First-principles data

Formula & Space group & System & Functional & Remark & Result & measured \\
\hline
yttrium scandium gallium nitride (YSc$_{4}$GaN$_{6}$) & P4mm, #99 & under uniaxial strain of +2% in the [001] direction & DFT-PBEsol & - & mean transverse strain -0.480 % & - \\
ordered AgIn$_{0.5}$Ga$_{0.5}$S$_{2}$ & I$\bar{4}$, #82 & under uniaxial strain of -0.8% in the [001] direction & PBE+D3(BJ) & - & energy relative to the unstrained cell 0.113 meV/atom; uniaxial stress, positive in tension -0.196 GPa & - \\
LiBaLuTeO$_{6}$ & F$\bar{4}$3m, #216 & - & SevenNet-l3i5 (machine-learned potential) & without LO-TO splitting & highest zone-center phonon frequency 720 cm⁻¹ & - \\
Rh2O3(II)-type In$_{2}$O$_{3}$ & - & +1% (001) biaxial strain & DFT (LDA) & - & mean electron effective mass 0.13 electron masses & unstrained In2O3 (Ia-3): electron mass 0.3 m_e (crystalline) \\
hafnium cobalt platinum silicide (HfCoPtSi$_{2}$) & I$\bar{4}$m2, #119 & - & SevenNet-0 (machine-learned potential) & - & formation energy -0.79 eV per atom & - \\
tungsten tin sulfide (WSnS$_{4}$) & P$\bar{6}$m2, #187 & - & SevenNet-l3i5 (machine-learned potential) & doubtful: it includes the strain energy of another functional's geometry & formation energy -0.37 eV per atom & - \\
TaZr$_{2}$C$_{2}$N & P3m1, #156 & using the HfZr$_{2}$C$_{2}$N cell parameters & DFT-PBEsol & - & mean distance to the nearest neighbour 2.272 Å; mean distance from the Ta site to its 6 nearest neighbours 2.250 Å & - \\
yttrium aluminum phosphide (Y$_{2}$AlP$_{3}$) & P$\bar{6}$m2, #187 & - & DFT-PBE & - & density of states within about 0.2 eV of the Fermi level 0.194 states/eV per atom & - \\
TaNbO5 & Cm & - & GW (G0W0@PBE) & - & calculated band gap 3.49 eV & - \\
MgTiSe3 & Cm & - & AM05 & - & density of states within about 0.2 eV of the Fermi level 0.136 states/eV per atom & - \\
TiFe$_{2}$ intermetallic & C2/m, #12 & - & DFT-PBEsol & not the ground state & density 7.360 g/cm³; mean distance to the nearest neighbour 2.471 Å; lattice constant a 9.001 Å; lattice constant b 2.946 Å; lattice constant c 2.860 Å; β of the conventional cell 108.3 ° & - \\
platinum cobalt boride (PtCoB$_{2}$) & Pmn2$_{1}$, #31 & using the FeCoB$_{2}$ cell parameters & WC & - & density of states within about 0.2 eV of the Fermi level 0.533 states/eV per atom & - \\
cubic BaTiO$_{3}$ & Pm$\bar{3}$m, #221 & +2% (001) biaxial strain & rigid-ion Morse (force field) & - & energy relative to the unstrained cell 6.259 meV/atom; mean in-plane stress, positive in tension 3.805 GPa & - \\
PtCd$_{3}$Se$_{3}$Te & P4/mmm, #123 & - & RPBE & - & volume 24.6 Å³ per atom & - \\
CsNaMnF6 & F-43m & - & MACE-MPA-0 (machine-learned potential) & - & lowest optical phonon at the zone centre (negative if imaginary) -64.58 cm⁻¹ & - \\
ordered WZrS$_{1.5}$Se$_{2.5}$ & P3m1, #156 & - & GFN1-xTB (tight binding) & doubtful: it relaxed to a cell whose proportions differ from the given one's by over 8% & calculated band gap 0.21 eV & - \\
WO3 & Pm-3m & -1.5% uniaxial strain along [110] & DFT-PBE & - & volume 13.9 Å³ per atom & unstrained WO3 (P21/c): volume 13.22 Å³/atom (diffraction) \\
CuInAsCl & R3m, #160 & using the CuGaAsCl cell parameters & r2SCAN+D3(BJ) & - & mean Fermi velocity 4.224 10⁵ m/s & - \\
ordered In$_{1.5}$Al$_{1.5}$N$_{2}$As & P3m1, #156 & -0.75% (0001) biaxial strain & DFT-r2SCAN & - & lattice constant a 3.594 Å; lattice constant c 17.82 Å; density 5.258 g/cm³; mean distance to the nearest neighbour 2.108 Å; shortest distance from As to its first shell of neighbours 2.331 Å; longest distance from As to its first shell of neighbours 2.634 Å & - \\
Ga5NP3As & Imm2 & - & GFN1-xTB (tight binding) & - & elastic Debye temperature 357.5 K & - \\
ordered LiTa$_{0.5}$Nb$_{0.5}$O$_{3}$ & R3, #146 & +4.5% axial strain along [1$\bar{1}$00] at fixed cross-section & DFT-PBEsol & - & calculated smallest direct gap 3.295 eV & - \\
LaHg2 & P6/mmm & -2% biaxial strain in the (0001) plane & DFT-PBE & - & calculated band gap 0.00 eV & - \\
titanium tungsten nitride (TiWN$_{2}$) & P$\bar{6}$m2, #187 & - & DFT-PBEsol & - & volume 9.7 Å³ per atom & - \\
manganese nickel gallium nitride (Mn$_{2}$NiGaN) & P4/mmm, #123 & - & DFT (LDA) & - & density of states within about 0.2 eV of the Fermi level 0.588 states/eV per atom; spin polarisation near the Fermi level -4.65 %; largest spin moment on one atom 1.388 μB & - \\